cubic perovskite BaNbO3 (space group Pm-3m) by PBEsol => magnetic moment 0.00 Bohr magnetons per atom
BaCe2O4 (space group Pnma) by r²SCAN => ρ 6.58 g/cm^3, signed distance to the hull of all other phases (positive above) -35 meV atom⁻¹, E_coh per atom 6.48 eV per atom, DOS(E_F) 0.05 per eV per atom
Cu15Ge4 (space group I-43d), (111) surface by r²SCAN (remark: on the Cu side of (111), next to Cu) => activation barrier E_a for NH3(ads) dissociation calculated with the r2SCAN functional 1.62 eV, activation barrier E_a for dissociative adsorption of NH3(g) calculated with the r2SCAN functional 0.59 eV, r²SCAN co-adsorption energy of adjacent NH3 fragments -0.57 eV, r²SCAN transition state energy for dissociative chemisorption of NH3 0.586 eV
CaY3Au2 (space group Pmc2_1) by r²SCAN => magnetic moment 0.00 Bohr magnetons per atom
HfSnTe4 (space group Cmc21) by vdW-DF3-opt2 => heat of formation -0.47 eV per atom
KMgBi (space group P4/nmm) by HSE06 => calculated minimum direct band gap 0.98 eV, calculated band gap in the presence of spin-orbit coupling 0.37 eV [experiment: band gap = 0.02 eV (single crystal, 5.2 K, scanning tunnelling spectroscopy)]
CrSI (space group Pmmn) by r²SCAN => K_0 22 GPa
Zr7SiO16 (space group P1), (01-1) surface by r²SCAN => surface energy γ 1.15 J/m^2
ScHf5N6 (space group C2/m) by LDA => K_0 290 GPa
Zr3TiN4 (space group R-3m) by PBEsol => heat of formation -1.90 eV per atom
silicon dioxide (SiO2) (space group I-42d), hydrogen interstitial defect by r²SCAN => net cell magnetic moment change ΔM for one added H atom 1 μB
Hf6C5N (131) surface (space group C2/m) by r²SCAN => surface energy γ 1.80 J/m^2